First-principles data

Compound & Symmetry & Case & lab value & Functional & Remark & Average volume per atom [Å3/atom] \\
\hline
LiCuTa2O6 & R3 & - & - & PBE & - & 11.0 \\
Al9 Co3 Sc2 & No. 63 & - & - & PBE & - & 14.9 \\
Mo1 S8 Ti1 W2 & No. 156 & - & - & GFN1-xTB (tight binding) & - & 17.1 \\
Pd1 Pt1 Te2 & No. 47 & uniaxial strain ∥ [001]: -1.5% & - & PBE & - & 28.3 \\
Al1 Ga1 P2 & No. 115 & uniaxial strain ∥ [100]: +0.8% & - & SevenNet-0 (machine-learned potential) & - & 20.9 \\
S2 Se1 & No. 5 & (010)-plane biaxial strain: +2% & - & PET-MAD-S 1.6+D3(BJ) (machine-learned potential) & doubtful: it relaxed to a cell whose proportions differ from the given one's by over 8% & 26.8 \\
AgLiSO4 & P63 & - & - & PBEsol+D3 & - & 12.4 \\
TiNbVN3 & Imm2 & - & - & r2SCAN & - & 9.7 \\
Hf1 O8 Zr3 & No. 121 & uniaxial strain ∥ [110]: +0.5% & - & PBEsol & - & 11.0 \\
Ba4Zr3SnO12 & P4/mmm & - & - & PBEsol & - & 14.5 \\
Pb3MgNb2O9 & P-3m1 & - & - & SevenNet-l3i5 (machine-learned potential) & - & 13.8 \\
Al1 B1 N1 P1 & No. 187 & under an applied pressure of 1 GPa & - & PBE+D3(BJ) & - & 14.4 \\
Bi1 In3 Ni8 & No. 187 & under an applied pressure of 6 GPa & - & SevenNet-0 (machine-learned potential) & - & 13.9 \\
cubic HfO$_2$ & No. 225 & - & volume = 11.15 Å³/atom (diffraction) & PET-OMat-S (machine-learned potential) & - & 10.9 \\
Nowotny–Juza LiZnAs & - & - & - & PBEsol & - & 17.0 \\
TlGaPAs & P2221 & - & - & PBEsol & - & 24.8 \\
Mg3Zn3SSe5 & P3m1 & - & - & PBEsol & - & 23.6 \\
C2 Mo1 Si1 & No. 156 & (0001)-plane biaxial strain: -1.5% & - & r2SCAN & - & 11.3 \\
As3 In4 Sb1 & No. 38 & - & - & PET-OMat-S (machine-learned potential) & - & 31.4 \\
Hf1 O4 Ti1 & No. 88 & - & - & LDA & - & 10.2 \\
Al1 Ga5 N6 & No. 157 & (0001)-plane biaxial strain: +0.75% & - & GFN1-xTB (tight binding) & - & 13.0 \\
Ga2 In2 Se1 Te3 & No. 25 & - & - & MACE-MPA-0 (machine-learned potential) & - & 27.4 \\
As2 N2 Nb3 Ta1 & No. 8 & - & - & r2SCAN+rVV10 & - & 14.2 \\
Ge2 Ni1 Pd1 & No. 11 & (001)-plane biaxial strain: +1.5% & - & LDA & - & 14.3 \\
gamma-Ca$_2$SiO$_4$ & No. 62 & (100)-plane biaxial strain: +1% & unstrained Ca2SiO4 (Pnma): volume = 13.72 Å³/atom (diffraction) & PBEsol & - & 13.8 \\
Mn1 Nb1 Ta1 V3 & No. 160 & (0001)-plane biaxial strain: -1% & - & PET-MAD-S 1.6 (machine-learned potential) & - & 14.4 \\
MnS2 & R-3m & - & MnS2 (Pa-3): volume = 18.76 Å³/atom (diffraction) & rev-vdW-DF2 & - & 19.0 \\
orthorhombic tridymite (SiO2) & C2221 & -4.5% uniaxial strain along [010] & unstrained SiO2 (C2221): volume = 15.08 Å³/atom (diffraction) & non-SCC DFTB (tight binding) & - & 14.2 \\
Al1 La2 O6 Sc1 & No. 123 & under an applied pressure of 4 GPa & - & CHGNet 0.3.0 (machine-learned potential) & - & 12.0 \\
O3 P2 Y4 & No. 187 & - & - & r2SCAN & - & 18.3 \\
Bi1 Sb1 V6 & No. 187 & (11$\bar{2}$0)-plane biaxial strain: +3% & - & PBE & - & 16.6 \\
chalcopyrite CuGaS$_2$ & No. 122 & - & volume = 18.75 Å³/atom (diffraction) & PBE+D3 & - & 18.7 \\